{"compound": "NaLiCO3", "space_group": "C2/m, No. 12", "method": "r2SCAN", "V/N [Å3/atom]": 9.5, "expt.": "NaLiCO3 (P1): volume = 10.78 Å³/atom (295 K, diffraction)"}
{"compound": "Sr2ZnBeF8", "space_group": "I-4, No. 82", "method": "r²SCAN+rVV10", "total magnetic moment per atom [μB per atom]": 0.00}
{"compound": "vacancy-ordered double perovskite Cs2ZrBr6", "system": "(111)-oriented surface, against: CdTe", "method": "HSE06, with the vacuum from r²SCAN+rVV10", "IP_HSE06 [eV]": 6.95, "electron affinity χ calculated with HSE06 [eV]": 3.11}
{"compound": "Ti3Cd2C2", "space_group": "R-3m", "method": "r2SCAN", "weighted surface energy of the Wulff shape [J/m^2]": 1.38, "percentage of total facet area from the dominant form in the equilibrium morphology [%]": 37, "equilibrium crystal shape (ECS) flatness": 1.59, "degree of elongation of the equilibrium particle shape": 1, "Wulff shape sphericity Ψ": 0.83, "formation energy at a particle size of 5 nm [eV atom⁻¹]": -0.520}
{"compound": "Rb3GaO3", "space_group": "C2/m", "method": "HSE06", "calculated direct band gap [eV]": 4.09}
{"compound": "chalcopyrite MgSiP2", "system": "(110)-oriented surface", "method": "r²SCAN+rVV10", "ionization energy [eV]": 5.66}
{"compound": "LaCuOS", "space_group": "P4/nmm, No. 129", "method": "r2SCAN", "calculated electronic band gap [eV]": 1.93, "expt.": "band gap = 3.14 eV (tetragonal layered LaCuOS-type, powder, optical absorption edge)"}
{"compound": "half-Heusler YNiSb", "method": "r2SCAN", "formation enthalpy [eV atom⁻¹]": -0.99}